First-principles data

compound & symmetry & functional & remark & result & measured \\
\hline
monoclinic MoOBr$_3$ & P2$_1$/c & r²SCAN+rVV10//rev-vdW-DF2 & not checked against measurements; open d shells are described poorly without a U & E$_f$ (from solid Mo and O₂ gas and Br₂ gas) -1.3 eV per atom & - \\
orthorhombic Ta$_3$I$_7$ & Cmce & RPBE//rev-vdW-DF2 & not checked against measurements & E$_f$ (from solid Ta and I₂ gas) -0.5 eV per atom & - \\
CsCl-type AlRh & - & RPBE//rev-vdW-DF2 & - & E$_f$ -1.1 eV per atom & formation enthalpy -212.7 kJ/mol (powder, direct synthesis calorimetry) \\
orthorhombic Ni$_2$Si & - & r²SCAN+rVV10//rev-vdW-DF2 & - & E$_f$ -0.5 eV per atom & formation enthalpy -132 kJ/mol, or -0.455 eV/atom (anti-PbCl2 type, low-temperature form, 298 K) \\
CdI2-type VI2 & P-3m1 & optB88-vdW//rev-vdW-DF2 & not checked against measurements; open d shells are described poorly without a U & E$_f$ (from solid V and I₂ gas) -0.8 eV per atom & - \\
cubic TaC & Fm$\bar{3}$m & PBEsol on r²SCAN geometries & - & E$_f$ (against diamond) -0.7 eV per atom & - \\
tetragonal Ta$_2$B & I4/mcm & r²SCAN+rVV10//rev-vdW-DF2 & not checked against measurements; has imaginary modes & E$_f$ -0.6 eV per atom & - \\
monoclinic VF$_4$ & P2$_1$/c & r²SCAN+rVV10//rev-vdW-DF2 & not checked against measurements; has imaginary modes; open d shells are described poorly without a U & E$_f$ -3.1 eV per atom & formation enthalpy -335.4 kcal/mol (298 K) \\
monoclinic RhF$_5$ & P2$_1$/c & rev-vdW-DF2 & not checked against measurements; open d shells are described poorly without a U & E$_f$ -1.4 eV per atom & - \\
triclinic VCl$_5$ & P$\bar{1}$ & RPBE//rev-vdW-DF2 & not checked against measurements; has imaginary modes & E$_f$ -0.9 eV per atom & - \\
cubic Al$_2$Au & Fm$\bar{3}$m & r²SCAN & - & E$_f$ -0.5 eV per atom & formation enthalpy -30.2 kcal/mol (298 K) \\
monoclinic PdP$_2$ & C2/c & r²SCAN+rVV10//rev-vdW-DF2 & not checked against measurements; counts from a falsely ferromagnetic state of an element & E$_f$ (from solid Pd and black phosphorus) -0.5 eV per atom & - \\
TiF3 & Pm-3m & rev-vdW-DF2 & not checked against measurements; open d shells are described poorly without a U & E$_f$ -3.4 eV per atom & TiF3 (R-3c): formation enthalpy -1435 kJ/mol (298 K) \\
tetragonal Zr$_2$Si & I4/mcm & r²SCAN+rVV10//rev-vdW-DF2 & - & E$_f$ -0.9 eV per atom & formation enthalpy -50 kcal/mol, or -0.723 eV/atom (CuAl2 type, 298 K) \\
tetragonal ZnP$_2$ & P4$_1$2$_1$2 & rev-vdW-DF2 & not checked against measurements & E$_f$ (from solid Zn and black phosphorus) -0.2 eV per atom & - \\
fluorite-type NbH$_2$ & Fm$\bar{3}$m & optB88-vdW//rev-vdW-DF2 & not checked against measurements & E$_f$ -0.2 eV per atom & - \\
V2AlC & P63/mmc & RPBE on r²SCAN geometries & - & E$_f$ (against diamond) -0.6 eV per atom & - \\